Calculated properties

- zinc-blende BeS (F-43m), +1.5% biaxial strain in the (001) plane: hybrid DFT (HSE06) calculated smallest valence-to-conduction band gap at the same k-point 6.737 eV
- La2OS2 (P4/nmm): HSEsol calculated smallest valence-to-conduction band gap at the same k-point 0.696 eV
- SiBr2Cl (C2/m), at 0.5 GPa: HSE06+D3 calculated smallest valence-to-conduction band gap at the same k-point 5.443 eV
- TlCdRhCl6 (P312): HISS+SOC calculated smallest valence-to-conduction band gap at the same k-point 4.016 eV, directionally averaged hole effective mass (harmonic mean) 3.343 mₑ, Hill shear modulus 8.29 GPa, modulus of elasticity (Hill average) 22.02 GPa, single-crystal elastic constant C11 44.09 GPa, single-crystal elastic constant C12 23.44 GPa
- zinc-blende GaN (F-43m), +2% biaxial strain in the (110) plane: RS-DDH calculated smallest valence-to-conduction band gap at the same k-point 2.669 eV [experimental value: unstrained GaN (cubic, F-43m): band gap 3.3 eV]
- AlPS3Se (P1), -0.8% biaxial strain in the (001) plane: hybrid DFT (HSE06) calculated smallest valence-to-conduction band gap at the same k-point 3.242 eV
- InNbO4 (Cmcm): PBE0 calculated smallest valence-to-conduction band gap at the same k-point 6.001 eV
- In2TlAl2Sb5 (Imm2): hybrid DFT (HSE06) calculated smallest valence-to-conduction band gap at the same k-point 0.476 eV
- Sr2SnO4 (P2_1/m), at 4 GPa: rSCAN calculated smallest valence-to-conduction band gap at the same k-point 3.208 eV [experimental value: Sr2SnO4 (Cmce) at ambient pressure: optical gap 4.6 eV (roughly, at an unstated temperature, by optical absorption)]
- BaMg2As2O8 (R-3), at 6 GPa: DD-r2SCANH calculated smallest valence-to-conduction band gap at the same k-point 7.628 eV
- Pb2SnS2Te (P-3m1), -1.2% uniaxial strain along [0001]: SCAN calculated smallest valence-to-conduction band gap at the same k-point 0.346 eV
- BaInGeH (P3m1): hybrid DFT (HSE06) calculated smallest valence-to-conduction band gap at the same k-point 0.798 eV
- RbCs2Bi (Fm-3m): hybrid DFT (HSE06) calculated smallest valence-to-conduction band gap at the same k-point 0.911 eV
- GaS (R-3m), -1% uniaxial strain along [11-20]: LDA (VWN) calculated smallest valence-to-conduction band gap at the same k-point 1.443 eV [experimental value: GaS (3-layer polytype, R-3m): band gap 2.55 eV (film, room-temperature photoluminescence)]
- SnGe2SiS8 (P-4): optB88-vdW calculated smallest valence-to-conduction band gap at the same k-point 2.136 eV
- Ge2N2O (Cmc2_1), +2% uniaxial strain along [010], other dimensions held: DFT (LDA) calculated smallest valence-to-conduction band gap at the same k-point 2.941 eV
- zinc-blende ZnS, +1.6% biaxial strain in the (110) plane: DD-RSH-CAM calculated smallest valence-to-conduction band gap at the same k-point 3.827 eV [experimental value: unstrained ZnS (β, F-43m): band gap 3.6 eV (0 K)]
- Cu2CdGeSe4 (I-42m), on the lattice of Cu2CdSnSe4: HSE12 calculated smallest valence-to-conduction band gap at the same k-point 1.033 eV [experimental value: unstrained Cu2CdGeSe4 (α, stannite type, I-42m): band gap 1.29 eV]
- ZrS2 (R-3m), -1% biaxial strain in the (0001) plane: vdW-DF-cx calculated smallest valence-to-conduction band gap at the same k-point 1.536 eV
- TiSe2Br2 (C2/m): HSE03+SOC calculated smallest valence-to-conduction band gap at the same k-point 1.539 eV
- cubic CdSe (F-43m), -1% uniaxial strain along [110]: hybrid DFT (HSE06) calculated smallest valence-to-conduction band gap at the same k-point 1.478 eV [experimental value: unstrained CdSe (zincblende, F-43m): band gap 1.7 eV (300 K)]
- hexagonal La2O3, +1.5% uniaxial strain along [11-20]: DFT (PBEsol) calculated smallest valence-to-conduction band gap at the same k-point 3.865 eV [experimental value: La2O3 (C-form, Ia-3): optical gap 5.6 eV (film, onset of strong absorption, UV absorption edge)]
- Cs2K2Cd2Te3Se (C2): DFT (PBEsol) calculated smallest valence-to-conduction band gap at the same k-point 0.708 eV
- AgAl2S3I (Cm): DD-r2SCANH calculated smallest valence-to-conduction band gap at the same k-point 3.748 eV
- In3AlP3As (R3m): r2SCAN+D3(BJ)-ATM calculated smallest valence-to-conduction band gap at the same k-point 1.096 eV
- BiTeF (P6_3mc): hybrid DFT (HSE06) calculated smallest valence-to-conduction band gap at the same k-point 1.984 eV
- zinc-blende AlN, +1.5% uniaxial strain along [111], other dimensions held: GW (G0W0@HSE06) calculated smallest valence-to-conduction band gap at the same k-point 6.288 eV [experimental value: AlN (F-43m): smallest direct gap 5.93 eV (film, spectroscopic ellipsometry)]
- ZnPbF6 (R-3): QSGW calculated smallest valence-to-conduction band gap at the same k-point 5.641 eV
- LuAgSSe (R-3m), +1.5% biaxial strain in the (11-20) plane: DFT (PBEsol) calculated smallest valence-to-conduction band gap at the same k-point 1.354 eV
- RbAlSiO4 (I-4): RS-DDH calculated smallest valence-to-conduction band gap at the same k-point 8.376 eV
- delafossite YCuO2 (R-3m), +1% biaxial strain in the (11-20) plane: DD-RSH-CAM+SOC calculated smallest valence-to-conduction band gap at the same k-point 5.130 eV
- CsRb2MgCl5 (Immm), on the lattice of CsRb2MgBr5: hybrid DFT (HSE06) calculated smallest valence-to-conduction band gap at the same k-point 5.462 eV